{"formula": "Ru2Cu3Al5", "sg": "C2/m", "xc": "PBEsol", "lattice constant a [Å]": 12.54, "lattice parameter b [Å]": 4.202, "unit-cell parameter c [Å]": 5.109, "crystal density [g/cm^3]": 6.732, "average distance from each atom to its closest neighbor [Å]": 2.501, "lattice angle β of the conventional cell [degrees]": 104.8}
{"formula": "YSc2AlO6", "sg": "R3, no. 146", "xc": "LDA", "average electron effective mass [m_0]": 1.61}
{"formula": "InGaAlAs3", "sg": "P3m1, no. 156", "xc": "PBE", "lattice constant a [Å]": 4.167, "unit-cell parameter c [Å]": 10.21, "crystal density [g/cm^3]": 4.716, "average distance from each atom to its closest neighbor [Å]": 2.514, "shortest nearest-neighbor distance [Å]": 2.486}
{"formula": "anti-CdCl2-type Y2C", "case": "(11-20) surface plane, 5.3-Å-thick slab", "xc": "SevenNet-l3i5 (machine-learned potential)", "surface energy per unit area [J/m2]": 1.1}
{"formula": "BaAgCuO2", "sg": "C2/c, no. 15", "xc": "PBE", "bulk modulus [GPa]": 60}
{"formula": "PtTe2", "sg": "P-3m1", "case": "(10-10) surface, 14.0 Å film", "xc": "PBE", "work function [eV]": 4.8, "observed": "PtTe2 (1T, P-3m1): work function 4.65 eV (single crystal, (001) face, ultraviolet photoelectron spectroscopy)"}
{"formula": "Hg3O2Cl2", "sg": "P2_1/c, no. 14", "case": "(001) surface plane, 16.0-Å-thick slab", "xc": "PBE+D4", "remark": "doubtful: it includes the strain energy of another functional's geometry", "surface energy per unit area [J/m2]": 0.6}
{"formula": "CoCuSi4", "sg": "R-3m, no. 166", "case": "neutral Co interstitial, supercell size: 24 atoms", "xc": "PBE", "density of states N(E) averaged over approximately E_F ± 0.4 eV [states/eV per atom]": 0.275}